Q: What does TASK give for AlGaBP3 [C222_1]?
A: The computed band gap Eg is 1.82 eV.

Q: What does rVV10 give for Bi2In2Se5 [P-3m1] (-3% biaxial strain in the (0001) plane)?
A: The strain energy Es is 11.49 meV/atom and the average of the two in-plane principal stresses (tension taken as positive) is -2.193 GPa.

Task: estimate the r2SCAN+rVV10 result for V2WS6 [R-3].
Answer: lowest zone-center optical phonon frequency (negative if imaginary) 15.69 cm⁻¹

In experiments on unstrained CdS (P63mc), the thermal conductivity is 20 W/(m K) (300 K, approximate) and the thermal conductivity is 20 W/(m K) (along c, 300 K). In experiments on unstrained CdS (greenockite, P63mc), the thermal conductivity is 14 W/(m K) (in the basal plane).
Task: estimate the DFT-r2SCAN result for wurtzite cadmium sulfide [P6_3mc] (+2% uniaxial strain along [0001]).
Answer: lowest zone-center optical phonon frequency (negative if imaginary) 43.00 cm⁻¹, direction-averaged lattice contribution to the thermal conductivity at 300 K 15.10 W m⁻¹ K⁻¹, κL perpendicular to c at 300 K 14.51 W m⁻¹ K⁻¹, κL along the c axis at 300 K 16.29 W m⁻¹ K⁻¹ and average lattice thermal conductivity of the isotopically pure crystal at 300 K 15.86 W m⁻¹ K⁻¹

Task: estimate the HISS result for Cu2Na [Fd-3m] (remark: without LO-TO splitting).
Answer: highest-frequency Γ mode without LO–TO splitting 220 cm⁻¹

Task: estimate the DFT-HSE06 result for calcium peroxide [C2/c] (remark: doubtful: it includes the strain energy of another functional's geometry).
Answer: relative energy vs. the Immm polymorph -7.80 meV/atom

Q: What does MACE-MPA-0 (machine-learned potential) give for AgTi2 [I4/mmm] (-1% uniaxial strain along [100])?
A: The mean atomic volume is 17.1 Å3/atom.

In the lab, Ga2O3 (beta, C2/m) at ambient pressure shows a density of 5.88 g/cm³. In the lab, Ga2O3 (monoclinic beta, C2/m) shows a = 12.219, b = 3.04, c = 5.805 Å (ceramic, powder XRD, on the paper's own axes).
Task: estimate the DFT-r2SCAN result for β-gallium oxide (at 15 GPa).
Answer: cell parameter a 11.82 Å, lattice constant b 2.987 Å, unit cell dimension c 5.741 Å, D_calc 6.333 g cm⁻³, average distance from each atom to its closest neighbor 1.832 Å and shortest Ga–neighbor distance in the first coordination shell 1.811 Å

Task: estimate the DFT-HSE06 result for ZnLaSi [P-6m2] (+1% biaxial strain in the (0001) plane).
Answer: lowest zone-center optical phonon frequency (negative if imaginary) 115.2 cm⁻¹

Task: estimate the RS-DDH result for arsenic oxychloride [P4/nmm].
Answer: computed lowest direct band-gap energy E_dir 3.421 eV

Task: estimate the rSCAN result for PtAl6Si2 [P-62m].
Answer: electronic density of states near the Fermi level (within about 0.2 eV) 0.253 states/eV per atom

Task: estimate the DFT (LDA) result for Mg4CuGa [I422] (+1.5% biaxial strain in the (100) plane).
Answer: electronic density of states near the Fermi level (within about 0.2 eV) 0.348 states/eV per atom and average of the two in-plane principal stresses (tension taken as positive) 0.891 GPa

Q: What does r2SCAN+D3(BJ) give for NbCsI6 [R-3m]?
A: The lowest zone-center optical phonon frequency (negative if imaginary) is -26.65 cm⁻¹.

Q: What does TM give for Y2MgS3 [P-3m1]?
A: The electronic density of states near the Fermi level (within about 0.2 eV) is 0.277 states/eV per atom.

Q: What does r2SCAN+SOC give for CaZnAsN [P4/nmm]?
A: The electronic density of states near the Fermi level (within about 0.2 eV) is 0.147 states/eV per atom.

Task: estimate the DFT-HSE06 result for Al3GaAs3Sb [P3m1] (+1.2% biaxial strain in the (0001) plane) (remark: without LO-TO splitting).
Answer: highest-frequency Γ mode without LO–TO splitting 374 cm⁻¹

Task: estimate the PET-OMat-S (machine-learned potential) result for Ge2SeTe [Pmm2].
Answer: formation energy -0.14 eV per atom

Task: estimate the DFT-r2SCAN result for AgCoSc2 [P4/mmm].
Answer: formation energy -0.34 eV per atom

Task: estimate the DFT-HSE06 result for Al3PtTa2 [P3m1] (remark: without LO-TO splitting).
Answer: highest-frequency Γ mode without LO–TO splitting 356 cm⁻¹

Q: What does DFT-PBEsol give for Au3Ir [I4/mmm] (remark: without LO-TO splitting)?
A: The highest-frequency Γ mode without LO–TO splitting is 172 cm⁻¹.

Q: What does DFT-HSE06 give for InLa3Mg2 [P4/mmm]?
A: The computed band gap Eg is 0.00 eV.

Task: estimate the r2SCAN+D3(BJ) result for Sc4CaSrO8 [F-43m].
Answer: mean clamped-ion dielectric constant 3.808, mean long-wavelength refractive index 1.951 and signed birefringence (nε − nω) 0.000

Q: What does MACE-MPA-0 (machine-learned potential) give for Al2Ni [Fm-3m]?
A: The highest Γ-point phonon frequency of the simulation cell is 313.5 cm⁻¹.

Q: What does PET-MAD-S 1.6 (machine-learned potential) give for BaGa2SiN4 [I-42m]?
A: The elastic tensor component C44 is 84.42 GPa, the Hill-averaged Poisson ratio is 0.299, the vL (polycrystal) is 6.373 km s⁻¹, the transverse sound velocity vt of the polycrystalline aggregate is 3.410 km s⁻¹ and the θD from elastic constants is 483.1 K.